{"formula": "CaCu6Al6", "sg": "C2/m", "xc": "AM05", "density of states within about 0.4 eV of the Fermi level [states/eV per atom]": 0.283}
{"formula": "Ni2PdCo3", "sg": "No. 156", "case": "(11-20) surface, 5.1 Å slab", "xc": "EAM (force field)", "surface energy [J/m2]": 2.00}
{"formula": "LaMg6Ca", "sg": "No. 187", "case": "neutral vacancy on the Ca sublattice, supercell size: 48 atoms, reference: pure elements", "xc": "HSE06", "remark": "doubtful: it includes the strain energy of another functional's geometry", "formation energy [eV]": 1.26}
{"formula": "GaTi4C2S", "sg": "No. 187", "case": "neutral vacancy on the Ti sublattice (site 1 of 2), 32 atoms per supercell", "xc": "MGGAC", "density of states within about 0.4 eV of the Fermi level [states/eV per atom]": 0.358}
{"formula": "V2CuPtPd12", "sg": "I4/mmm", "xc": "HSE06", "volume [Å³/atom]": 14.4}
{"formula": "Al7In4GeP12", "sg": "No. 1", "case": "pair in the far arrangement", "xc": "r²SCAN+D3(BJ)-ATM", "remark": "doubtful: the reference from which the result counts may be unsound", "interaction energy of the pair (negative for attraction) [eV]": -0.218}
{"formula": "AlMn2Mo", "sg": "No. 123", "xc": "r²SCAN", "remark": "doubtful", "elastic constant C12 [GPa]": 118.5, "elastic constant C13 [GPa]": 83.69, "elastic constant C33 [GPa]": 190.7, "elastic constant C44 [GPa]": 85.55, "largest spin moment on one atom [μB]": 3.408, "Poisson's ratio (Hill average)": 0.287}
{"formula": "Sc3S4", "sg": "No. 2", "case": "Se on the S site (4-fold site), substitution level 1/16", "xc": "HSE06", "substitution energy [eV]": 0.44}
{"formula": "ZnNiCoTi", "sg": "No. 216", "case": "Pd on the Co site, substitution level 1/8", "xc": "r²SCAN", "density of states within about 0.4 eV of the Fermi level [states/eV per atom]": 0.453, "spin polarisation near the Fermi level [%]": 40.51}
{"formula": "SnZr4Se10", "sg": "No. 12", "case": "isolated sheet, layer count 2", "xc": "HSE12s", "ionization potential [eV]": 6.36}
{"formula": "Sn6Au3NiPd2", "sg": "No. 12", "case": "(110) surface, 4.0 Å slab", "xc": "HSE06", "calculated band gap [eV]": 0.00}
{"formula": "TcKO3", "sg": "No. 11", "case": "neutral vacancy on the O sublattice (4-fold site), supercell size: 30 atoms, reference: pure elements", "xc": "PBEsol", "formation energy [eV]": 3.09}
{"formula": "SnInI3", "sg": "No. 148", "case": "(0001) surface, 7.8 Å slab", "xc": "HSE06", "electron affinity [eV]": 2.71}
{"formula": "dirubidium chromium tetrachloride (Rb2CrCl4)", "sg": "No. 139", "xc": "PBEsol", "volume [Å³/atom]": 27.6, "measured": "volume 29.78 Å³/atom (diffraction)"}
{"formula": "Cu5Ni2Co", "sg": "No. 160", "xc": "PET-OMat-S (machine-learned potential)", "elastic constant C44 [GPa]": 52.12, "Poisson's ratio (Hill average)": 0.324, "longitudinal speed of sound in a polycrystal [km/s]": 5.263, "transverse speed of sound in a polycrystal [km/s]": 2.685, "elastic Debye temperature [K]": 398.2}
{"formula": "Zn2GeTe4", "sg": "No. 121", "case": "(101) surface, 16.0 Å slab", "xc": "HSEsol", "ionization potential [eV]": 5.71}
{"formula": "GaMn3", "case": "slab model of the (10-10) surface, ~9 Å thick, outermost Ga replaced by Al", "xc": "PBEsol", "remark": "doubtful", "density of states within about 0.2 eV of the Fermi level [states/eV per atom]": 1.003, "spin polarisation near the Fermi level [%]": -23.10, "largest spin moment on one atom [μB]": 2.224}
{"formula": "Ga4AsSb3", "sg": "No. 115", "case": "neutral antisite Sb on the As sublattice, 32 atoms per supercell", "xc": "r²SCAN", "calculated widest gap near the Fermi level [eV]": 0.409, "calculated gap between filled and empty levels [eV]": 0.409, "measured": "undoped GaAs0.25Sb0.75 (alloy, F-43m): band gap 0.68 eV (polycrystal, 300 K, optical)"}
{"formula": "NiPt4Co3", "sg": "No. 139", "xc": "EAM (force field)", "elastic constant C44 [GPa]": 94.05, "Poisson's ratio (Hill average)": 0.373, "longitudinal speed of sound in a polycrystal [km/s]": 4.370, "transverse speed of sound in a polycrystal [km/s]": 1.964, "elastic Debye temperature [K]": 281.9}
{"formula": "pyrite-type tin(IV) oxide", "xc": "HSE06", "calculated widest gap near the Fermi level [eV]": 2.569, "calculated gap between filled and empty levels [eV]": 2.569, "measured": "SnO2 (rutile, P42/mnm): band gap 3.54 eV (298 K, direct)"}
{"formula": "Cs2TeCl4I2", "sg": "No. 139", "case": "neutral antisite I on the Te sublattice, 36 atoms per supercell", "xc": "HSE06", "calculated widest gap near the Fermi level [eV]": 0.971, "calculated gap between filled and empty levels [eV]": 0.971, "net spin moment of the cell [μB]": 1, "largest spin moment on one atom [μB]": 0.318}
{"formula": "Fe8Bi4SO17", "sg": "No. 6", "xc": "HSE06", "remark": "not the ground state", "calculated widest gap near the Fermi level [eV]": 2.210, "calculated gap between filled and empty levels [eV]": 2.210, "largest spin moment on one atom [μB]": 4.239}
{"formula": "Sc4PS4", "sg": "No. 87", "case": "(110) surface, 5.8 Å slab", "xc": "HSE06", "remark": "doubtful: it includes the strain energy of another functional's geometry", "surface energy [J/m2]": 1.09}
{"formula": "Zr2Hf3Se10", "sg": "No. 12", "xc": "rVV10", "remark": "without LO-TO splitting", "highest zone-center phonon [cm-1]": 237}
{"formula": "InAl3Sr4", "sg": "No. 6", "xc": "r²SCAN", "calculated band gap [eV]": 0.00}
{"formula": "Ba2CaIn2Sb4", "sg": "C2/m", "xc": "LDA", "remark": "doubtful", "density of states within about 0.4 eV of the Fermi level [states/eV per atom]": 0.255}
{"formula": "Ti2WGe2", "sg": "P4/mbm", "xc": "r²SCAN-L", "density of states within about 0.4 eV of the Fermi level [states/eV per atom]": 0.442}
{"formula": "LaLuO3", "sg": "P63/mmc", "case": "(11-20) surface, 5.7 Å film", "xc": "r²SCAN", "ionization potential [eV]": 4.29}
{"formula": "ZrTi2VN4", "sg": "R-3m", "case": "S substituting for N (next to 3 Ti and 3 Zr), 1 in 16", "xc": "PBEsol", "density of states within about 0.4 eV of the Fermi level [states/eV per atom]": 0.479, "spin polarisation near the Fermi level [%]": 0.11, "net spin moment of the cell [μB]": 0.211, "largest spin moment on one atom [μB]": 0.619}
{"formula": "TaBiBa2O6", "sg": "No. 148", "case": "In on the Bi site, substitution level 1/4", "xc": "PBEsol", "substitution energy [eV]": -1.26}
{"formula": "IrCo7", "sg": "R-3m", "case": "(11-20) surface, 6.3 Å film", "xc": "PBEsol", "magnetic moment [μB/atom]": 1.52}
{"formula": "TaGaBaO5", "sg": "No. 15", "xc": "PBEsol", "remark": "without LO-TO splitting", "highest zone-center phonon [cm-1]": 887}